tetragonal In2GeTe (space group I-42d, tetragonal), -1.6% equibiaxial strain in (001) by SG4 (remark: without LO-TO splitting) -> highest-frequency Γ mode without LO–TO splitting 246 1/cm
orthorhombic HfPtSi (space group Imm2, orthorhombic) by MACE-MPA-0 (machine-learned potential) (remark: without LO-TO splitting) -> highest-frequency Γ mode without LO–TO splitting 387 1/cm
orthorhombic Ca2RhAgGa (space group Imm2, orthorhombic), at the lattice parameters of Ca2RhCuGa by DFT (r2SCAN) (remark: without LO-TO splitting) -> highest-frequency Γ mode without LO–TO splitting 268 1/cm
orthorhombic Ti4AuAg (space group Cmmm, orthorhombic) by EAM (force field) (remark: doubtful: it relaxed to a cell whose proportions differ from the given one's by over 8%; without LO-TO splitting) -> highest-frequency Γ mode without LO–TO splitting 262 1/cm
monoclinic GaAlB2N4 (space group Cm, monoclinic) by DFT (PBEsol) (remark: without LO-TO splitting) -> highest-frequency Γ mode without LO–TO splitting 956 1/cm
WB4 (space group P63/mmc) by PET-OMAD-S (machine-learned potential) (remark: without LO-TO splitting) -> highest-frequency Γ mode without LO–TO splitting 926 1/cm
monoclinic STO (SrTiO3) (space group P21/m, monoclinic) by DFT (r2SCAN) (remark: without LO-TO splitting) -> highest-frequency Γ mode without LO–TO splitting 842 1/cm; vs lab value: SrTiO3 (cubic perovskite, Pm-3m): highest zone-centre phonon 546 cm⁻¹ (earlier experimental reports)
InGa3AsP3 (space group R3m) by PET-OMAD-S (machine-learned potential) (remark: without LO-TO splitting) -> highest-frequency Γ mode without LO–TO splitting 360 1/cm
rhombohedral Al6BSb7 (space group R3m, rhombohedral) by PET-OMat-S (machine-learned potential) (remark: without LO-TO splitting) -> highest-frequency Γ mode without LO–TO splitting 521 1/cm
cubic Fr2KScI6 (space group Fm-3m, cubic) by DFT (PBEsol) (remark: without LO-TO splitting) -> highest-frequency Γ mode without LO–TO splitting 211 1/cm
tetragonal Y2PBi (space group P4/nmm, tetragonal) by DFT (r2SCAN) (remark: without LO-TO splitting) -> highest-frequency Γ mode without LO–TO splitting 335 1/cm
cubic TiRuTe (space group F-43m, cubic) by PET-OMAD-S (machine-learned potential) (remark: without LO-TO splitting) -> highest-frequency Γ mode without LO–TO splitting 202 1/cm